Sc$_{2}$FeSi$_{2}$ (space group C2/m) was studied in r²SCAN, where its crystal density equals 4.08 g cm⁻³, its signed distance to the hull of all other phases (positive above) equals -6 meV/atom and its N(E$_{F}$) equals 0.39 per eV per atom.

Zr2CuSi2 (space group C2/m) was studied in r²SCAN, where its atomic volume equals 16 Å³ per atom.

Within r²SCAN, NiCu$_{5}$ (space group P$\bar{3}$m1) (remark: the magnetic order is undecided) is found to have a net magnetic moment μ of 0.0 μB per atom.

Within a hybrid's calculation of manganese's light (HSE06 ΔSCF on r²SCAN+U's structure, scaled to measurement), Ca$_{5}$AlTi$_{3}$TaSi$_{5}$O$_{25}$ (space group P$\bar{1}$) is found to have a Mn²⁺ photoluminescence (PL) energy of 1.969 eV.

Within r²SCAN, ZrTi2Al (space group Amm2) is found to have a shear elastic modulus of 54 GPa and an E-modulus of 137 GPa.

perovskite CaSnO$_{3}$ was studied in HSE, where its calculated E$_{g}$ equals 4.2 eV. In experiments on CaSnO3 (Pnma), the band gap is 4.6 eV (powder, diffuse reflectance).

Ba2DyCu3O7 (space group Pmmm) was studied in r²SCAN, where its shear elastic modulus equals 66 GPa and its E-modulus equals 169 GPa.

Within r²SCAN+rVV10, Li$_{6}$V$_{2}$O$_{7}$ (space group C2/c) is found to have a formation energy from the elements of -2.4 eV per atom.

Within r²SCAN+rVV10, CrGe$_{8}$As$_{7}$Te$_{20}$ (space group Cm) is found to have an atomic volume of 27 Å³ per atom.

Within HSE, Na$_{4}$BaTi$_{2}$Si$_{10}$B$_{2}$O$_{30}$ (space group P$\bar{1}$) is found to have a calculated E$_{g}$ of 5.4 eV.

Within the study of a defect (r²SCAN, against HSE06's band edges), a vacant Zn site (Va$_\text{Zn}$) in chalcopyrite ZnGeP$_{2}$ (space group I$\bar{4}$2d) is found to have a defect formation energy E$_{f}$ (E$_{F}$ at midgap, most favorable chemical potentials) of 1.38 eV.

A (100) slab of double perovskite Ba$_{2}$NiWO$_{6}$ (on: anion) was studied in r²SCAN+U, where its adsorption energy of atomic hydrogen on a surface anion equals 0.03 eV.

Within r²SCAN+rVV10, a (321) slab of Sr$_{2}$AuSb (space group Fm$\bar{3}$m) is found to have an E$_{surf}$ of 0.7 J/m².

Within r²SCAN+rVV10, against HSE06's band edges, Cu incorporated on the Hg sublattice (Cu$_\text{Hg}$) in Mg$_{2}$HgSe$_{3}$ (space group Cc) is found to have an acceptor ionization energy of 1.44 eV, a min(E$_{T}$ − E$_{V}$, E$_{C}$ − E$_{T}$) for the deepest defect level of 0.76 eV, a defect-related photoluminescence (PL) peak energy of 0.51 eV and a classical capture barrier of 0.26 eV.

LiCeCu$_{2}$As$_{2}$ (space group P$\bar{3}$m1) was studied in r²SCAN, where its elongation of the Wulff shape equals 1, its particle flatness (Wulff model) equals 1.37, its dominant facet family's share of the equilibrium crystal shape (ECS) area equals 48 %, its Wulff-shape surface energy Σγ_hkl A$_{hkl}$/ΣA_hkl equals 0.71 J/m², its E$_{form}$ (5 nm NP) equals -0.723 eV per atom and its sphericity of the Wulff shape equals 0.86.

Ca3ZnV12O32 (space group C2/m) was studied in HSE, where its atomic volume equals 13 Å³ per atom.